{"compound": "TiWS2Se2", "space_group": "P-6m2", "method": "DFT-LDA", "electronic density of states near the Fermi level (within about 0.2 eV) [states/eV per atom]": 0.415}
{"compound": "Nb2SiC", "space_group": "P4/mmm, no. 123", "method": "DFT (PBE)", "elastic constant C13 [GPa]": 73.82, "elastic constant C33 [GPa]": 435.9, "elastic constant C44 [GPa]": 74.20, "νH": 0.264, "longitudinal wave velocity of the polycrystalline aggregate [km/s]": 7.210, "transverse acoustic velocity vT in polycrystalline form [km/s]": 4.086}
{"compound": "NiClI", "space_group": "R3m, no. 160", "system": "at 1 GPa", "method": "PBE+D3(BJ)", "maximum site-projected spin moment [Bohr magnetons]": 1.302}
{"compound": "AlBN2", "space_group": "P3m1, no. 156", "method": "DFT (PBEsol)", "cell length a [Å]": 2.851, "length of lattice vector c [Å]": 4.665, "theoretical density [g/cm³]": 3.327, "⟨dNN⟩ [Å]": 1.641}
{"compound": "Hf5SiN8", "space_group": "I-4, no. 82", "method": "PBE0@PBE", "calculated band gap [eV]": 3.37}
{"compound": "LiV2O4", "space_group": "P21/m", "method": "DFT (PBEsol)", "remark": "doubtful: it includes the strain energy of another functional's geometry", "formation energy from the elements [eV/atom]": -2.28}
{"compound": "NbHfSiGeO8", "space_group": "Cm, no. 8", "method": "vdW-DF", "electronic density of states near the Fermi level (within about 0.4 eV) [states/eV per atom]": 0.245}
{"compound": "SnPbAg2S4", "space_group": "C2/m, no. 12", "method": "r2SCAN meta-GGA", "electronic density of states near the Fermi level (within about 0.2 eV) [states/eV per atom]": 0.211}
{"compound": "ordered Sc0.5In0.5N", "space_group": "Cm, no. 8", "system": "-2.4% uniaxial strain along [100]", "method": "RPBE", "calculated minimum direct band gap [eV]": 1.080}
{"compound": "Ti3Sr2BaO9", "space_group": "Cmmm, no. 65", "method": "rigid-ion Morse (force field)", "wavenumber of the lowest-lying optical phonon at the Brillouin zone centre (negative if imaginary) [1/cm]": 94.38}
{"compound": "Ba2Mn3Ge", "space_group": "Pmc21", "method": "DFT (PBE)", "maximum site-projected spin moment [Bohr magnetons]": 3.450}
{"compound": "B2 ruthenium monosilicide", "method": "DFT-LDA", "remark": "doubtful", "electronic density of states near the Fermi level (within about 0.2 eV) [states/eV per atom]": 0.111}
{"compound": "Cs2SiSe4", "space_group": "C2/m, no. 12", "measured": "volume 35.12 Å³/atom (298 K, diffraction)", "method": "PBE+D3(BJ)", "volume [Å³ per atom]": 35.2}
{"compound": "AlB3N3P", "space_group": "Pmm2", "method": "PBE+D3(BJ)", "volume [Å³ per atom]": 11.1}
{"compound": "Os3LuB2", "space_group": "P6/mmm, no. 191", "system": "+0.8% biaxial strain in the (10-10) plane", "method": "r2SCAN meta-GGA", "electronic density of states near the Fermi level (within about 0.2 eV) [states/eV per atom]": 0.509, "energy relative to the unstrained structure [meV atom⁻¹]": 2.293, "average in-plane stress (tensile positive) [GPa]": 3.442}
{"compound": "NiPtPdFe", "space_group": "Pmmm, no. 47", "system": "on the lattice of FeCoPtNi", "method": "DFT (PBEsol)", "electronic density of states near the Fermi level (within about 0.2 eV) [states/eV per atom]": 0.883, "mean Fermi speed [10⁵ m/s]": 3.159, "spin polarization near EF [%]": -56.02, "maximum site-projected spin moment [Bohr magnetons]": 2.964}